Calculated properties

Within PET-MAD-S 1.6 (machine-learned potential), Ruddlesden-Popper Ba2ZrO4 [I4/mmm] is found to have a cell volume per atom of 16.9 A^3/atom. Measurements on Ba2ZrO4 (I4/mmm) find a volume of 17.16 Å³/atom (diffraction).

Within PET-MAD-S 1.6 (machine-learned potential), RaB2H6 [R3m] is found to have a cell volume per atom of 12.7 A^3/atom.

Re4S4SeTe3 [R3m] (+1% biaxial strain in the (0001) plane) was studied in PET-OMat-S (machine-learned potential), where its cell volume per atom equals 21.4 A^3/atom.

As3Be4PRa2 [Amm2] was studied in DFT (PBEsol), where its cell volume per atom equals 19.5 A^3/atom.

Within rVV10, ZrSn2S2Se4 [C2/m] (at 0.5 GPa) is found to have a cell volume per atom of 25.4 A^3/atom.

ZnCdH2O2F2 [Pm] was studied in DFT (PBEsol), where its cell volume per atom equals 10.1 A^3/atom.

Within DFT (PBEsol), Ga5N4P [Imm2] is found to have a cell volume per atom of 12.8 A^3/atom.

Within WC, Ag4Br2ClI [I-4] is found to have a cell volume per atom of 29.3 A^3/atom.